First-principles data

r2SCAN gives Sn$_5$GeSi$_4$ in Cm a lattice constant a of 7.396 Å, a lattice constant b of 21.25 Å and a lattice constant c of 4.265 Å.
r2SCAN predicts that substitutional silver on the magnesium site (Ag$_\text{Mg}$) in GaCuMg$_4$ in I422 (1 out of 16) has a lattice constant a of 6.604 Å, a lattice constant c of 5.118 Å, a mean distance from the doped site to its 15 nearest neighbours of 3.152 Å and a change in volume per atom of -1.428 %.
r2SCAN predicts that substitutional niobium on the hafnium site (Nb$_\text{Hf}$) (13-fold site) in Zn$_2$CoHf$_6$ in P$\bar{6}$2m (dopant: Nb, 5.56%) has a lattice constant a of 7.749 Å, a lattice constant c of 3.242 Å, a mean distance from the doped site to its 13 nearest neighbours of 3.054 Å and a change in volume per atom of -0.716 %.
r2SCAN predicts that substitutional ruthenium on the silver site (Ru$_\text{Ag}$) in delafossite AlAgO$_2$ in R$\bar{3}$m (1 out of 7) has a lattice constant a of 2.877 Å, a lattice constant c of 18.39 Å, a mean distance from the doped site to its 2 nearest neighbours of 2.031 Å and a change in volume per atom of -0.190 %.
r2SCAN predicts that substitutional aluminum on the zinc site (Al$_\text{Zn}$) (6-fold site) in Zn$_7$Ta$_6$ in R$\bar{3}$m (dopant: Al, 3.57%) has a lattice constant a of 5.016 Å, a lattice constant c of 27.34 Å, a mean distance from the doped site to its 6 nearest neighbours of 2.551 Å and a change in volume per atom of 0.116 %.
r2SCAN gives Fe substituting for Pt in TaPt in Pmma (1 in 16) a lattice constant a of 4.649 Å, a lattice constant b of 2.783 Å, a lattice constant c of 4.974 Å, a mean distance from the doped site to its 12 nearest neighbours of 2.791 Å and a change in volume per atom of -0.643 %.
r2SCAN predicts that substitutional zirconium on the calcium site (Zr$_\text{Ca}$) in CoFeCaC$_2$ in I$\bar{4}$m2 (1 out of 5) has a lattice constant a of 3.375 Å, a lattice constant c of 9.747 Å, a mean distance from the doped site to its 22 nearest neighbours of 3.017 Å and a change in volume per atom of -3.464 %.
PBEsol predicts that substitutional molybdenum on the iron site (Mo$_\text{Fe}$) (next to 8 Fe) in Fe$_9$Mn$_7$ in Pm$\bar{3}$m (1 out of 18) has a lattice constant a of 5.576 Å, a mean distance from the doped site to its 8 nearest neighbours of 2.458 Å and a change in volume per atom of 1.457 %.
r2SCAN gives an isolated sheet of InSb$_2$Te$_4$ a lattice constant a of 4.307 Å and a height between the outermost atoms of 11.04 Å.
r2SCAN gives InPt$_2$Ba$_2$ in C2/c a lattice constant a of 10.59 Å, a lattice constant b of 6.316 Å, a lattice constant c of 8.485 Å, a density of 9.367 g/cm³, a mean distance to the nearest neighbour of 2.990 Å and a β of the conventional cell of 102.9 °.
r2SCAN gives WFeMn$_2$O$_6$ in R3 a lattice constant a of 5.223 Å and a lattice constant c of 13.91 Å. Experimentally, WFeMn2O6 (R3) has a = 5.297, c = 13.939 Å (polycrystal, 295 K, synchrotron powder XRD).
r2SCAN gives rock-salt ZrN a lattice constant a of 4.588 Å, a density of 7.239 g/cm³, a mean distance to the nearest neighbour of 2.294 Å and a mean distance from Zr to its 6 nearest neighbours of 2.294 Å. When it is measured, a = 4.577 Å (fcc) and the density is 7.32 g/cm³ (fcc).